Simulation summary

Formula & Space group & Method & Calculated E$_g$^SOC [eV] & experimental value \\
\hline
Ca$_2$PdSn$_3$ & Cm, no. 8 & r2SCAN & 0.00 & - \\
Y$_6$SiTe$_3$Se$_2$ & C2/m, no. 12 & HSE06 & 0.00 & - \\
CsAmS$_2$ & R$\bar{3}$m, no. 166 & r2SCAN+rVV10 & 0.00 & - \\
La$_6$Au$_5$Ge & Immm, no. 71 & r2SCAN & 0.00 & - \\
CaRhPt$_2$B & P4/mmm, no. 123 & r2SCAN & 0.00 & - \\
mitrofanovite Pt$_3$Te$_4$ & - & HSE06 & 0.00 & band gap 0 eV (trigonal layered mitrofanovite, metallic, no gap) \\
RbYAuTe$_3$ & Cmcm, no. 63 & r2SCAN+rVV10 & 0.00 & - \\
MnAu$_2$Sn$_6$ & Immm, no. 71 & r2SCAN & 0.00 & - \\